{"compound": "half-Heusler TbNiSb", "space_group": "F-43m", "system": "(100) surface, ending in half a plane of Ni over TbSb, from the bulk band edges", "method": "HSE06", "remark": "4f levels left out", "IP [eV]": 3.76}
{"compound": "CdBeS2", "space_group": "I-42d, no. 122", "system": "(001) facet, terminated by Be (out of CdBe) over 2 S, from the bulk band edges", "method": "r2SCAN", "IP [eV]": 6.29}
{"compound": "ZnGaON", "space_group": "Pca2_1, no. 29", "system": "(110) facet, terminated by ZnO over ZnO, from the bulk band edges", "method": "r2SCAN", "IP [eV]": 5.96}
{"compound": "CaSnO3", "space_group": "Pnma, no. 62", "system": "(100) facet, terminated by 2 O over Ca, from the bulk band edges", "experimental value": "CaSnO3 (Pnma): ionisation energy 8.207 eV (film, 17 nm, in situ UPS)", "method": "HSE06", "IP [eV]": 8.01}